DFT results

Formula & Space group & Case & Functional & Cell volume per atom [Å³/atom] & measured \\
\hline
Ta5VPdAu & Pmm2 & 1 + 1 superlattice & PET-OMat-S (machine-learned potential) & 17.2 & - \\
YFeC2 & Cc & - & DFT (PBEsol) & 11.7 & - \\
LaYOs4 & Pmma & 2 + 2 superlattice & DFT (PBEsol) & 18.2 & - \\
Ni4Au & Immm, #71 & - & MACE-MPA-0 (machine-learned potential) & 12.4 & - \\
TiFeIrGa & F-43m, #216 & - & r2SCAN meta-GGA & 13.2 & - \\
L12 Pt3Pb & Pm-3m, #221 & - & r2SCAN meta-GGA & 17.2 & volume 16.71 Å³/atom (diffraction) \\
BaSrGaNbO6 & R-3m & 2 + 2 superlattice & r2SCAN meta-GGA & 12.7 & - \\
Ni2B & I4/mcm & - & MACE-MPA-0 (machine-learned potential) & 8.8 & volume 8.82 Å³/atom (diffraction) \\
HfZrCu2Ga2 & P-3m1 & 1 + 1 superlattice & r2SCAN+SOC & 16.2 & - \\
SnPbBiSbO4Cl2 & Amm2, #38 & (1+1) SL & r2SCAN meta-GGA & 19.2 & - \\
Zr4FeCo & I422, #97 & - & DFT (PBEsol) & 17.9 & - \\
Ta2Ni3 & P4/nmm, #129 & - & r2SCAN meta-GGA & 13.5 & - \\
Zr3Ti3CN2 & P31m, #157 & (1+1) SL & DFT (PBEsol) & 14.3 & - \\
ordered K0.5Rb0.5GdSeS & P2/m, #10 & (1+1) SL & DFT (PBEsol) & 28.0 & - \\
Ir2CoNi & I-4m2, #119 & - & r2SCAN meta-GGA & 12.3 & - \\
Y2BiO2 & I4/mmm & - & LAK & 21.1 & - \\
Ba2Mg2BiSbH2 & P4mm, #99 & (1+1) SL & SOGGA & 24.4 & - \\
Hf2Fe3As2 & R3m & - & r2SCAN meta-GGA & 14.2 & - \\
Mo2Pd3Au3 & Pmmm, #47 & (1+1) SL & EAM (force field) & 16.4 & - \\
ordered Sn0.5Ge0.5S & P21/c, #14 & (2+2) SL & r2SCAN+rVV10 & 22.8 & - \\
Zn2Cd2SSeTe2 & C2 & 1 + 1 superlattice & PET-MAD-S 1.6+D3(BJ) (machine-learned potential) & 27.1 & - \\
Sr4CuAuBi2 & P4/nmm, #129 & (2+2) SL & DFT (PBEsol) & 30.1 & - \\
ordered Cu2GeSe1.5S1.5 & Pmm2, #25 & (1+1) SL & PET-OMAD-S (machine-learned potential) & 19.5 & - \\
Fe2Ni5Pd5 & Pmma, #51 & (2+2) SL & DFT (PBEsol) & 12.4 & - \\